| compound | symmetry | case | theory | remark | result | observed |
|---|---|---|---|---|---|---|
| MnCu14Sn | P4/mmm | - | MACE-MPA-0 (machine-learned potential) | - | volume 12.8 Å³ per atom | - |
| CO₂ | P4₂/mnm, tetragonal | started as P41212 | MACE-MPA-0+D3(BJ) (machine-learned potential) | doubtful: it relaxed to a cell whose proportions differ from the given one's by over 8% | volume 17.1 Å³ per atom | CO2 (Pa-3): volume 14.82 Å³/atom (150 K, diffraction) |
| CsK₂Cr₃Te₆ | C2/m, monoclinic | spins ferromagnetic | mBJ | - | calculated band gap 1.13 eV | - |
| CS2 | Cmce | - | DFT (r2SCAN) | - | electron effective mass 1.53 electron masses | - |
| KHCl2 | I4/mcm | - | r2SCAN+rVV10 | - | density 2.046 g/cm³; mean distance to the nearest neighbour 1.967 Å; lattice constant a 6.860 Å; lattice constant c 7.658 Å; shortest distance from K to another atom 3.211 Å | - |
| SbNS₂F₆ | C2/m, monoclinic | at 2 GPa | r2SCAN+D3(BJ) | - | volume 14.8 Å³ per atom | - |
| Ta7Mo | P4/mmm | - | PET-OMAD-S (machine-learned potential) | - | volume 17.3 Å³ per atom | - |
| Ni₂Cu₇Sn₃ | P3m1, trigonal | - | DFT (PBEsol) | - | lattice constant a 4.230 Å; lattice constant c 10.44 Å; density 9.429 g/cm³; mean distance to the nearest neighbour 2.564 Å | - |
| Hg₃Zn₂Se₅ | Cm, monoclinic | - | AM05 | - | volume 26.1 Å³ per atom | - |
| AsAl₂CNO | R-3m, rhombohedral | - | mTASK | - | calculated band gap 0.00 eV | - |
| CdHg₄Se₅ | I-4, tetragonal | -4.5% biaxial strain in the (001) plane, other dimensions held | hybrid DFT (HSE06) | - | calculated band gap 0.24 eV | - |
| BiNbO₄ | Cmc2₁, orthorhombic | -1% uniaxial strain along [010] | DFT (PBEsol) | - | hole mass (harmonic mean over directions) 1.461 m_e; energy relative to the unstrained cell 0.619 meV/atom; uniaxial stress, positive in tension -1.083 GPa | - |
| FeIr₄Al₃ | P4/mmm, tetragonal | - | DFT (PBEsol) | - | density of states within about 0.2 eV of the Fermi level 0.653 states/eV per atom; spin polarisation near the Fermi level -73.05 %; shear modulus (Hill average) 116.5 GPa; Young's modulus (Hill average) 302.6 GPa; elastic constant C11 419.0 GPa; elastic constant C12 135.1 GPa | - |
| Ta₂Sn₃Se₁₀ | P-3m1, trigonal | - | DFT (LDA) | doubtful: it includes the strain energy of another functional's geometry | formation energy -0.47 eV per atom | - |
| In₂AsPO₆ | R3m, rhombohedral | - | vdW-DF2 | doubtful: it includes the strain energy of another functional's geometry | formation energy -1.34 eV per atom | - |
| Hf₂TiS₂Se₄ | P3m1, trigonal | - | HSE06+D3 | - | calculated band gap 0.52 eV | - |